Computed values

Formula; Symmetry; measured; Theory; Enthalpy of formation [eV per atom]
Ag2LaSe4Sn; #10; -; r²SCAN+rVV10; -0.87
Co3Al3Si; R-3m; -; r2SCAN; -0.41
Ba3Cu2Fe2O5Se2; I4/mmm; -; r2SCAN; -1.90
Br6I2Rb3U; #12; -; r²SCAN+U; -1.59
O8PmSe2Tl; #12; -; r2SCAN; -1.46
P3Ta5; #62; -; r2SCAN; -0.84
NiPt; #2; NiPt (P4/mmm): formation enthalpy = -19 kJ/mol (298 K, calorimetry); r2SCAN; -0.09
Al5IrPtSr; #44; -; r2SCAN; -0.81